First-principles data

Q: What does LDA give for a 2D slab of ZrTe3 (zirconium tritelluride) (P21/m, no. 11) (2 layers) (remark: doubtful)?
A: The work function is 5.00 eV.

Task: estimate the MACE-MPA-0 (machine-learned potential) result for LaY2Fe9 (R-3m).
Answer: volume 16.0 Å³ per atom

Task: estimate the B1WC result for a substitutional Sb impurity at the Te site (SbTe) (site 2 of 4) in Hg2 S1 Te2 Zn1 (Cm, no. 8) (1 in 12).
Answer: net spin magnetization integrated over the cell 1 Bohr magnetons and largest local magnetic moment (spin contribution) 0.212 Bohr magnetons

Task: estimate the LDA result for BaMg2P2O8 (P-3).
Answer: volume 14.9 Å³ per atom

Task: estimate the r2SCAN result for the (100) face of Sb1 Y2 (P4/nmm, no. 129) (8.8 Å film).
Answer: work function 3.27 eV

Q: What does MS1 give for B1 Ga1 P1 Sb1 (Cm, no. 8)?
A: The N(E) within ~0.4 eV of EF is 0.054 states/eV per atom.

Q: What does HSE06 give for the (100) face of Ag2 Ca1 Ga1 S4 (I-42m, no. 121) (6.8 Å film)?
A: The work function is 6.76 eV.

Q: What does OFR2 give for Cu1 La1 Rh1 Y1 (F-43m, no. 216)?
A: The N(E) within ~0.2 eV of EF is 0.662 states/eV per atom and the average vF is 5.307 10⁵ m/s.

Task: estimate the PET-OMAD-S (machine-learned potential) result for Sb substituting for Si in SiGe (P4122) (1 in 32).
Answer: ΔE_sub 0.71 eV

Q: What does r2SCAN give for Mo substituting for Fe in ScFeC2 (P4/nmm) (1 in 8) (remark: doubtful: it includes the strain energy of another functional's geometry)?
A: The ΔE_sub is 1.43 eV.

Task: estimate the r2SCAN result for Ag1 Cl3 Sn1 (R-3, no. 148).
Answer: volume 27.3 Å³ per atom

Q: What does rev-vdW-DF2 give for the (100) face of Nb1 Sn1 Y1 (P4/nmm, no. 129) (10.4 Å film) (remark: doubtful)?
A: The N(E) within ~0.2 eV of EF is 0.929 states/eV per atom.

Task: estimate the r2SCAN+SOC result for Cu substituting for Zn in Rh2ZnSn4 (R-3m) (1 in 4).
Answer: ΔE_sub 0.27 eV

Q: What does PBEsol give for a (110) thin film of La1 Pd2 Zr1 (about 7 Å thick (on the ordered crystal's own axes), with Sc for the outermost La)?
A: The average nearest-neighbor distance is 2.792 Å, the vertical distance between the top and bottom atoms is 4.638 Å and the nearest-neighbour distance from a substitution site to the rest of the slab is 3.146 Å.

Q: What does PET-OMat-S (machine-learned potential) give for a neutral Sc antisite on the Pd site (ScPd) (site 3 of 4) in Ag2 Pd9 Sc1 (P4/mmm, no. 123) (24-atom cell, from the pure elements)?
A: The E_f is -2.57 eV.

Q: What does PBEsol give for Te substituting for Cl (site 4 of 4) in Li3CuCl4 (R3m) (1 in 16) (remark: doubtful: the moment doesn't fit the electron count, so bands are partly filled on this k-mesh)?
A: The net spin magnetization integrated over the cell is 0.778 Bohr magnetons and the largest local magnetic moment (spin contribution) is 0.190 Bohr magnetons.

Q: What does evGW@r2SCAN give for a neutral vacancy on the Te sublattice (VTe) in Mg1 Si1 Te4 Tl2 (I-42m, no. 121) (32-atom cell)?
A: The computed largest energy gap near the Fermi level is 1.282 eV and the computed HOMO-LUMO gap is 1.282 eV.

Task: estimate the PBEsol result for TiIrGe (P-6m2) (remark: without LO-TO splitting).
Answer: highest-frequency Γ mode without LO–TO splitting 265 1/cm

Task: estimate the AM05 result for Ba3 Ge1 O1 (Pm-3m, no. 221).
Answer: longitudinal sound speed in the polycrystalline material 3.755 km s⁻¹, vt (polycrystal) 2.226 km s⁻¹ and θD from the mean sound velocity 234.5 K

Q: What does PBEsol give for N1 P1 Si2 (P2/m, no. 10)?
A: The alloy formation enthalpy from the Pnnm parent compounds SiN and SiP is 232.3 meV per atom.

Measurements on TiAs (P63/mmc) find a band gap of 0 eV (metallic, no gap).
Task: estimate the r2SCAN result for TiAs (titanium monoarsenide) (P213, no. 198).
Answer: computed electronic band gap 0.00 eV

Task: estimate the WC result for Cd4 Hg1 S5 (Imm2, no. 44).
Answer: compression modulus 62 GPa

Task: estimate the r2SCAN result for Cl6 Co1 Li1 Rb2 (P-3m1, no. 164).
Answer: computed electronic band gap 1.91 eV

Task: estimate the HSE06 result for a (100) thin film of C4 Mo1 W3 (about 7 Å thick ({11-20} on the underlying hexagonal axes), with Cr for the outermost Mo).
Answer: N(E) within ~0.2 eV of EF 0.214 states/eV per atom